{"compound": "WIrO4", "space_group": "P-421m", "method": "PBEsol", "average volume per atom [Å3/atom]": 11.0}
{"compound": "FeTe", "space_group": "P63/mmc", "experimental value": "volume 17.67 Å³/atom (diffraction)", "method": "PBE", "remark": "not the ground state; doubtful", "average volume per atom [Å3/atom]": 19.7}